DFT results

Calculations on PPd₈Zn₂ [C2/m] with PET-OMat-S (machine-learned potential) (remark: without LO-TO splitting) yield a highest-frequency Γ mode without LO–TO splitting of 397 cm⁻¹. Calculations on Ti4Au3 [I4/mmm] with PBEsol yield an average volume per atom of 16.4 Å3/atom. Calculations on Co₂Hf₂Pt [P4/mbm] with PET-OMat-S (machine-learned potential) yield a Hill shear modulus of 49.82 GPa, a Young's modulus (Voigt–Reuss–Hill average) of 136.7 GPa, a c11 of 242.4 GPa, a c12 of 156.0 GPa, a c13 of 154.2 GPa and a c33 of 197.5 GPa. Calculations on B₄Fe₄PdPt [P4/m] (spins ferromagnetic) with r2SCAN yield a density of electronic states g(E) within roughly 0.4 eV on either side of the Fermi level of 0.569 states/eV per atom, a spin polarization P close to the Fermi level of -43.95 % and a largest atomic spin magnetic moment of 2.641 μ_B. Calculations on Sr2Fe2O5 [Pbcm] with PBEsol yield a density of electronic states g(E) within roughly 0.4 eV on either side of the Fermi level of 0.443 states/eV per atom, a spin polarization P close to the Fermi level of -36.81 % and a largest atomic spin magnetic moment of 3.332 μ_B. Measurements on Sr2Fe2O5 (Pnma) find an ordered moment of 4.5 μB (for Fe, 77 K). Calculations on O₂RbY [R3̄m] (+2.25% shear strain between [11-20] and [1-100]) with LDA (remark: doubtful) yield an orientationally averaged effective hole mass (harmonic average) of 1.007 m_e. With mTASK, we obtain for CdPb₃SSe₃ [Imm2] (+2% uniaxial strain along [100]) a m_e* of 0.36 m_e. With PBEsol+DMFT, we obtain for FePd₇ [Fm3̄m] a largest lasting magnetic moment of any d shell in the paramagnetic regime of 3.162 μ_B and an instantaneous d-shell moment (maximum over sites) of 3.254 μ_B. With r2SCAN+D3(BJ), we obtain for S₈Ta₂TiV [P2/m] (on the lattice of HfTa2VS8) a magnetic moment of 0.17 Bohr magnetons per atom. Calculations on In₃S₂SeTe [P1] with r2SCAN yield a density of electronic states g(E) within roughly 0.4 eV on either side of the Fermi level of 0.206 states/eV per atom and an energy measured from that of the P1̄ ordering with an unlike-pair fraction of 80% of 1.680 meV/atom. With OFR2, we obtain for 2H-S₂Ta [P6₃/mmc] (+2.4% uniaxial strain along [1-100], other dimensions held) a theoretical VBM–CBM gap of 0.00 eV. With LDA, we obtain for Na₄O₅S [I4] (remark: doubtful: it includes the strain energy of another functional's geometry) a formation energy from the elements of -1.78 eV per atom. Calculations on C₆H₁₀N₂O₄ [Ibam] (at 2 GPa) with HSE06+D3 yield an average volume per atom of 7.5 Å3/atom. In experiments on C6H10N2O4 (Ibam) at ambient pressure, the volume is 8.17 Å³/atom (293 K, diffraction). With r2SCAN, we obtain for InPbSb [P6₃mc] (+3% biaxial strain in the (0001) plane, other dimensions held) an E(ε) − E(0) of 12.02 meV/atom and a mean in-plane stress σ_∥ (positive = tensile) of 1.841 GPa. With HSE06, we obtain for BiFeO₆SnSr [R3] (on the lattice of SrBiFeTiO6) a bulk elastic modulus of 174 GPa. With r2SCAN, we obtain for AgGaTe₂ [P4̄m2] a lattice parameter a of 4.334 angstrom, a unit-cell edge length c of 6.534 angstrom, a crystal density of 5.856 g cm⁻³ and an average distance from each atom to its closest neighbor of 2.691 angstrom. In the lab, AgGaTe2 (chalcopyrite, I-42d) shows a density of 6.05 g/cm³ (X-ray). With PET-MAD-S 1.6 (machine-learned potential), we obtain for PbSn2ZnSe4 [P4mm] a lowest q = 0 optical phonon frequency ν_opt (minus sign if imaginary) of -119.1 cm⁻¹. With HSE06, we obtain for AgCuZn₄ [C2/m] (remark: doubtful: it relaxed to a cell whose proportions differ from the given one's by over 8%) an average volume per atom of 14.6 Å3/atom. With r2SCAN, we obtain for AgBiCu₂Se₄ [I4̄2m] a crystal density of 6.322 g cm⁻³, an average distance from each atom to its closest neighbor of 2.469 angstrom, a lattice parameter a of 5.834 angstrom, a unit-cell edge length c of 11.73 angstrom and an average of the 4 shortest interatomic distances from the Bi site of 2.741 angstrom. Calculations on F₅GdSr [P4/mmm] with SevenNet-0+D3(BJ) (machine-learned potential) yield a Hill shear modulus of 42.03 GPa, a Young's modulus (Voigt–Reuss–Hill average) of 108.5 GPa, a c11 of 175.2 GPa, a c12 of 48.18 GPa, a c13 of 62.98 GPa and a c33 of 99.58 GPa. Calculations on AgMn₂Ta₃ [P4/mmm] with PBEsol yield a lowest q = 0 optical phonon frequency ν_opt (minus sign if imaginary) of 69.38 cm⁻¹. Calculations on Cs2NaNF6 [Fm-3m] (at 9 GPa) with PBEsol yield an average volume per atom of 13.4 Å3/atom. With Stillinger-Weber (force field), we obtain for ZnS [P63mc] an average volume per atom of 19.7 Å3/atom. Experiment gives ZnS (16-layer polytype, P63mc) a volume of 19.78 Å³/atom (diffraction). With rSCAN, we obtain for L12 Al₃Ti (-1.5% biaxial strain in the (001) plane) an average volume per atom of 15.2 Å3/atom. Calculations on pyrite-type GeN₂ (-1% biaxial strain in the (001) plane) with GW (G0W0@PBEsol) yield a theoretical minimum direct energy gap of 4.385 eV. Calculations on Ni₇Pd [P6̄m2] with PBEsol yield a lattice parameter a of 4.990 angstrom, a unit-cell edge length c of 4.086 angstrom, a crystal density of 9.749 g cm⁻³ and an average distance from each atom to its closest neighbor of 2.466 angstrom. Calculations on Co₃Si₅W [I4̄m2] (+1.6% biaxial strain in the (001) plane) with PET-MAD-S 1.6 (machine-learned potential) yield an E(ε) − E(0) of 5.726 meV/atom and a mean in-plane stress σ_∥ (positive = tensile) of 4.328 GPa. With r2SCAN, we obtain for CuV3O8 [C2/m] (-1% biaxial strain in the (010) plane) a longest Cu bond length in the first coordination shell of 1.879 angstrom and a strain component in the direction normal to (010) of 0.807 %. Calculations on Ti6AlGa2N3 [C2/m] (C2/m order with 67% unlike pairs) with r2SCAN yield a density of electronic states g(E) within roughly 0.4 eV on either side of the Fermi level of 0.439 states/eV per atom. Calculations on CoFeNi₃ [R3m] (at 8 GPa) with r2SCAN yield a magnetic moment of 1.34 Bohr magnetons per atom. With HISS+SOC, we obtain for CClN [R3m] a m_e* of 1.00 m_e. With PBEsol, we obtain for Ge₂Sn₂TiV₃ [P3m1] a formation energy from the elements of -0.07 eV per atom.